Calculated properties

Hf₂SnSiO₈ (space group I4̄m2), under biaxial strain of +1.5% in the (100) plane
functional: MACE-MPA-0+D3(BJ) (machine-learned potential)
V/N: 12.3 Å³ per atom

NbW₂CN₂ (space group P6̄m2)
functional: r2SCAN
V/N: 10.5 Å³ per atom

cubic niobium mononitride, at p = 1.5 GPa
functional: r2SCAN
V/N: 11.0 Å³ per atom
experiment: NbN (Fm-3m) at ambient pressure: volume 10.47 Å³/atom (diffraction)

HfZr₃O₈ (space group I4̄2m), at p = 6 GPa
functional: PBEsol
V/N: 10.7 Å³ per atom

InAl₃N₄ (space group P3m1)
functional: PET-MAD-S 1.6 (machine-learned potential)
V/N: 11.6 Å³ per atom

LuIn₃ (space group Pm3̄m), under biaxial strain of -3.6% in the (001) plane
functional: r2SCAN
V/N: 22.8 Å³ per atom
experiment: unstrained LuIn3 (Pm-3m): volume 23.59 Å³/atom (diffraction)

Lu₂Pd₂Sn (space group P4/mbm)
functional: PBEsol
V/N: 20.3 Å³ per atom

HfZr₂N₃ (space group P3̄m1), uniaxial [112̄0] strain of +1.2%
functional: r2SCAN
V/N: 11.9 Å³ per atom